ordered LiAlTe0.5Se1.5 (C2, no. 5) was studied in PET-OMAD-S (machine-learned potential), where its V/N equals 24.4 A^3/atom.
Within HSE06+D3, tetragonal CHN (under 4.5 GPa) is found to have a V/N of 10.1 A^3/atom.
ScNiMg (P-62m) was studied in PET-OMat-S (machine-learned potential), where its V/N equals 17.6 A^3/atom.
Within MS2, WMoPt2 (Cmmm) is found to have a V/N of 15.0 A^3/atom.
Within optPBE-vdW, ZrRhPdAg (Pmmm, no. 47) is found to have a V/N of 16.7 A^3/atom.
scandium tantalate (I-4m2, no. 119) (uniaxially strained by -1.5% along [001]) was studied in OFR2, where its V/N equals 13.0 A^3/atom.
α-germanium telluride (uniaxially strained by +2% along [11-20]) was studied in r²SCAN, where its V/N equals 28.1 A^3/atom. When unstrained GeTe (Fm-3m) is measured, the volume is 27.27 Å³/atom (diffraction).
Within PET-OMat-S (machine-learned potential), ordered Mg0.5Zn0.5O (Pmmn, no. 59) is found to have a V/N of 9.9 A^3/atom.
Within mBEEF, CdBe4S2Se3 (Imm2, no. 44) is found to have a V/N of 17.9 A^3/atom.
Within PBEsol, In5N4P (R3m) (at 5 GPa) is found to have a V/N of 16.5 A^3/atom.
PtCoO2 (R-3m, no. 166) was studied in vdW-DF-cx, where its V/N equals 10.2 A^3/atom.
Ag2InSn3 (Fmm2, no. 42) was studied in HSE06, where its V/N equals 23.5 A^3/atom.
W3Cr (Fm-3m) was studied in r²SCAN, where its V/N equals 14.9 A^3/atom.
Cu4Ag4Ge (I4/mmm) was studied in r2SCAN+D3(BJ), where its V/N equals 14.4 A^3/atom.
wurtzite zinc selenide was studied in WC, where its V/N equals 23.0 A^3/atom. Measurements on it find a volume of 22.39 Å³/atom (diffraction).
Within GFN1-xTB (tight binding), ordered In0.4Ga0.6As0.8Sb0.2 (Cm, no. 8) is found to have a V/N of 25.5 A^3/atom.
Within r2SCAN+D3(BJ), W4S6TeSe (Cm) is found to have a V/N of 19.4 A^3/atom.
TiNb2Mn3 (P4/mmm) (-1% uniaxial strain along [100]) was studied in SevenNet-l3i5 (machine-learned potential), where its V/N equals 14.0 A^3/atom.
Within r²SCAN, B2 TiRu (Pm-3m, no. 221) (uniaxially strained by -4.5% along [111]) is found to have a V/N of 14.2 A^3/atom. Experimentally, unstrained TiRu (Pm-3m) has a volume of 14.42 Å³/atom (diffraction).
Within rMS-RPBEl, MgCN2 (Pnma) is found to have a V/N of 11.0 A^3/atom.
montroydite (HgO) (Pnma) (+2% biaxial strain in the (001) plane) was studied in r2SCAN+D3(BJ), where its V/N equals 16.6 A^3/atom. Experiment gives unstrained HgO (Pnma) a volume of 16.07 Å³/atom (diffraction).
Within HISS, Sc4BiSb3S4 (I4mm, no. 107) is found to have a V/N of 22.7 A^3/atom.
K2NaSbS2Se2 (Fmm2, no. 42) was studied in r²SCAN, where its V/N equals 28.6 A^3/atom.
Within HSE06, MgTiIrGa (F-43m, no. 216) (uniaxially strained by -1% along [111]) is found to have a V/N of 14.7 A^3/atom.
Within PBEsol, InAl2P3 (P3m1, no. 156) (-0.5% (0001) biaxial strain) is found to have a V/N of 21.8 A^3/atom.
Na3H2F (I4/mmm, no. 139) was studied in r²SCAN, where its V/N equals 13.1 A^3/atom.
Within PET-MAD-S 1.6 (machine-learned potential), CdCN2 (R-3m) (-0.5% biaxial strain in the (0001) plane) is found to have a V/N of 13.1 A^3/atom. Experimentally, unstrained CdCN2 (R-3m) has a volume of 13.10 Å³/atom (diffraction).
Within SevenNet-l3i5 (machine-learned potential), Rh5Pt (P4/mmm, no. 123) is found to have a V/N of 14.4 A^3/atom.
CsLaIn2Br6 (R3, no. 146) was studied in PBEsol, where its V/N equals 41.0 A^3/atom.
Within LDA, Zn5S2Te3 (R3m) is found to have a V/N of 23.4 A^3/atom.
Ba4CuAuO4Cl2 (C2/m, no. 12) was studied in r²SCAN, where its V/N equals 25.5 A^3/atom.
dinickel boride (I4/mcm, no. 140) (under 8 GPa) was studied in LDA, where its V/N equals 8.1 A^3/atom. In the lab, Ni2B (I4/mcm) at ambient pressure shows a volume of 8.82 Å³/atom (diffraction).